Computed values

In experiments on MnGe (P213), the ordered moment is 1.81 μB (B20, for Mn, neutron powder diffraction). B20 manganese monogermanide was studied in r²SCAN-L, where its density of states within about 0.2 eV of the Fermi level equals 0.362 states/eV per atom, its spin polarisation near the Fermi level equals -39.01 % and its largest spin moment on one atom equals 2.259 μB. Fe5 Ir1 (space group P4/mmm, #123) was studied in PBEsol, where its density of states within about 0.2 eV of the Fermi level equals 1.073 states/eV per atom, its spin polarisation near the Fermi level equals 11.59 %, its largest spin moment on one atom equals 2.264 μB and its orbital moment of the most magnetic element equals 0.047 μB. Mn2 Pd3 Pt3 (space group P1, #1) (on the lattice of Mn2Pt3Ni3) was studied in MS-PBEl, where its density of states within about 0.4 eV of the Fermi level equals 0.727 states/eV per atom and its largest spin moment on one atom equals 3.478 μB. Within SCAN+rVV10, C5 Cr1 Si2 Ta2 (space group P3m1, #156) (remark: doubtful: it includes the strain energy of another functional's geometry) is found to have a formation energy of 0.1 eV per atom. Within LDA, F6 Hf1 Nb1 (space group P4/mmm, #123) (P4/mmm order with 33% unlike pairs) is found to have a density of states within about 0.4 eV of the Fermi level of 0.670 states/eV per atom. As1 Ga1 In1 P1 (space group Cm, #8) was studied in PBEsol, where its formation energy equals -0.2 eV per atom. Within PBEsol, Fe3Ir4Si (space group I4/mmm) (remark: not the ground state) is found to have a transverse speed of sound in a polycrystal of 2.623 km/s and an elastic Debye temperature of 373.4 K. Pt1 S4 Sn1 (space group P2/c, #13) was studied in PET-OMat-S (machine-learned potential), where its shear modulus (Hill average) equals 27.23 GPa, its Young's modulus (Hill average) equals 67.37 GPa, its highest zone-centre vibration of the computed cell equals 335.3 cm⁻¹, its energy relative to the Imma order equals -5.864 meV/atom, its Poisson's ratio (Hill average) equals 0.237 and its longitudinal speed of sound in a polycrystal equals 3.844 km/s. tantalum phosphide (space group I4$_1$md, #109) (-1% uniaxial strain along [001]) was studied in r²SCAN, where its mean transverse strain equals 0.269 %. Within PBEsol, Pb2Hg2ZnTe5 (space group I-4m2) is found to have a mean electron effective mass of 0.40 electron masses. Ni3 Pd3 V2 (space group Fmmm, #69) was studied in r²SCAN, where its formation energy equals -0.1 eV per atom. C$_4$H$_{12}$F$_4$O$_2$Se$_2$Sn$_2$ (space group P-1, #2) (at 1.5 GPa) was studied in DD-r²SCANH, where its theoretical smallest direct gap equals 6.360 eV. Ge1 Mg1 O6 Te1 (space group P312, #149) (on the lattice of CdGeTeO6) was studied in r²SCAN, where its mean distance to the nearest neighbour equals 1.968 Å and its mean distance from the Mg site to its 6 nearest neighbours equals 2.289 Å. tribromofluoromethane (space group Pnma, #62) was studied in PBEsol+D3(BJ), where its formation energy equals -0.6 eV per atom. Within r²SCAN, vanadium dioxide (space group Cmcm, #63) (+0.75% biaxial strain in the (001) plane) is found to have a spin polarisation near the Fermi level of 99.93 % and a largest spin moment on one atom of 1.743 μB. Within r²SCAN-L, Ag2 Ba1 Si1 Sn1 (space group I4mm, #107) is found to have a volume of 25 Å³ per atom. In1 Pt2 Si1 Zn4 (space group P-6m2, #187) (on the lattice of Pt2Zn4AlSi) was studied in HSE06, where its theoretical band gap equals 0.0 eV. Cu1 S3 Sn1 (space group R-3, #148) was studied in HSE06+D3(BJ), where its theoretical band gap equals 0.0 eV. Within r²SCAN, Y2Ru3RhB4C2 (space group C222) (on the lattice of Y2Co3RhB4C2) is found to have a mean distance to the nearest neighbour of 1.849 Å and a mean distance from the Ru site to its 4 nearest neighbours of 2.128 Å. Within BLYP, Ag1 Al2 Li1 Se4 (space group I-42m, #121) (remark: without LO-TO splitting) is found to have a highest zone-center phonon frequency of 385 cm⁻¹. Within SOGGA11, tetragonal calcium titanium oxide (space group I4/mcm, #140) (+1.5% uniaxial strain along [110]) is found to have an energy relative to the unstrained cell of 1.605 meV/atom and a uniaxial stress, positive in tension of 3.511 GPa. ordered Cd$_{0.75}$Hg$_{0.25}$Te (space group Pm-3m, #221) was studied in r²SCAN, where its density of states within about 0.2 eV of the Fermi level equals 0.376 states/eV per atom. Within mBJ, carbon disulphide (space group Cmce, #64) (at 2 GPa) is found to have a median energy of the optical transitions of 4.596 eV. Within HISS, C$_2$H$_5$N$_3$O$_3$ (space group Cc, #9) (at 3 GPa) is found to have a theoretical band gap of 5.2 eV. Within rVV10, C12H8AgN5O3 (space group C2) (pressurized to 2 GPa) is found to have a hole mass (harmonic mean over directions) of 3.651 m_e. Within r²SCAN+rVV10, C5H4F2OS2 (space group C2/c) is found to have a volume of 12 Å³ per atom. Within r²SCAN, Ta1 W1 Zr1 (space group Imma, #74) is found to have a volume of 19 Å³ per atom. Experiment gives RbAuI4O12 (C2) a band gap of 2.5 eV. RbAuI4O12 (space group C2) was studied in HSE06, where its theoretical band gap equals 3.7 eV. Within rVV10, Mo4 S1 Te9 Zr1 (space group Cm, #8) is found to have a volume of 27 Å³ per atom. Re1 S8 W1 Zr2 (space group Pmm2, #25) (+4.5% shear strain between [100] and [001]) was studied in rev-vdW-DF2, where its density of states within about 0.4 eV of the Fermi level equals 0.428 states/eV per atom, its energy relative to the unstrained cell equals 5.187 meV/atom and its shear stress equals 1.904 GPa. Within r²SCAN, Co3 Hf2 Mn1 (space group R-3m, #166) (-0.5% biaxial strain in the (0001) plane) (remark: doubtful) is found to have a volume of 14 Å³ per atom. F8 In1 Nb1 (space group Amm2, #38) was studied in HSE06+D3, where its theoretical smallest direct gap equals 6.328 eV and its median energy of the optical transitions equals 12.72 eV.